| Formula | Symmetry | System | Functional | Result | experimental value |
|---|---|---|---|---|---|
| tetragonal FeAu | P4/mmm | - | DFT-r2SCAN | bulk modulus 159 GPa | - |
| rhombohedral lithium indium diselenide (LiInSe2) | R-3m | - | DFT-HSE06 | net magnetic moment 0.00 μB per atom | - |
| cubic Ca2MoO4 | Fd-3m | - | DFT-r2SCAN | formation energy -2.59 eV per atom | - |
| tetragonal MnRhAl2 (101) surface | I4/mmm | - | DFT-PBEsol | work function 4.04 eV | - |
| orthorhombic Ba2YbF6 | Cmce | - | DFT-r2SCAN | density 5.78 g/cm³; energy above competing phases 69 meV/atom; cohesive energy 5.33 eV/atom | - |
| orthorhombic Cu5MnFe4In10O25 | Amm2 | - | r2SCAN+U | bulk modulus 165 GPa | - |
| tetragonal MgIn | I41/a | - | DFT-r2SCAN | volume 23.9 Å³ per atom | MgIn (P4/mmm): volume 23.03 Å³/atom (diffraction) |
| monoclinic In3NbS6 | Cm | - | r2SCAN+rVV10 | largest atomic moment 0.43 μB; magnetisation 0.00 T; lead of parallel spins over the best other order -2 meV per magnetic atom | - |
| orthorhombic Hf2VN4 | Cmcm | - | DFT-r2SCAN | formation energy -1.52 eV per atom | - |
| tetragonal FeAlSi | P4/nmm | - | DFT-r2SCAN | theoretical band gap 0.00 eV | - |
| Mn2GaAl | P4/mmm | - | DFT-r2SCAN | volume 14.0 Å³ per atom | - |
| In2SeS | P3m1 | - | DFT-HSE06 | theoretical band gap 0.96 eV | - |
| monoclinic GeSiO4 (011) surface | P2/c | - | DFT-r2SCAN | surface energy 1.53 J/m² | - |
| rhombohedral Ga2TeSe | R3m | - | r2SCAN+rVV10 | net magnetic moment 0.00 μB per atom | - |
| rhombohedral scandium dihydrogen phosphate (Sc(H2PO4)3) | R3c | - | r2SCAN+rVV10 | volume 12.1 Å³ per atom | - |
| orthorhombic TiSi2N4 | Pnma | - | DFT-r2SCAN | density 3.79 g/cm³; energy above competing phases 160 meV/atom; cohesive energy 6.00 eV/atom | - |
| trigonal Bi2FeO6 | P-3 | double counting: following, bands: pbesol, kelvin: 600 | PBEsol+DMFT at 600 K, paramagnetic | gap of the paramagnet by DMFT 0.0 eV; paramagnet's largest lasting local moment along one axis by DMFT 4.61 μB; largest instantaneous local moment along one axis by DMFT 4.65 μB | - |
| tetragonal Co5AlSi2 | P4/mmm | - | DFT-r2SCAN | density 7.27 g/cm³; energy above competing phases 7 meV/atom; cohesive energy 4.94 eV/atom; states at Fermi level 0.27 per eV per atom | - |
| monoclinic silver gallium sulfide (AgGaS2) | P21/c | - | DFT-r2SCAN | density 4.71 g/cm³; energy above competing phases 63 meV/atom; cohesive energy 3.48 eV/atom | AgGaS2 (chalcopyrite, I-42d): density 4.72 g/cm³ (X-ray) |
| V2O3 | Ia-3 | element: Li | DFT-r2SCAN | mean binding energy of Li in the voids 0.26 eV; mean voltage on filling with Li 0.26 V; swelling on filling with Li 26.8 %; Li atoms taken up per formula unit 1.5; energy above rivals once filled with Li 302 meV per atom | - |
| rhombohedral Y2Co3Ni | R-3m | - | DFT-r2SCAN | density 7.38 g/cm³; energy above competing phases 33 meV/atom; cohesive energy 4.69 eV/atom; states at Fermi level 0.30 per eV per atom | - |
| LaCe2YO6 | P3m1 | - | DFT-HSE06 | theoretical band gap 2.81 eV | - |
| trigonal Ta3Fe3BiSb2 | P3m1 | - | DFT-PBEsol | volume 17.3 Å³ per atom | - |
| tetragonal Fe5Co3Ni2 (110) surface | P4/mmm | - | DFT-r2SCAN | surface energy 2.23 J/m² | - |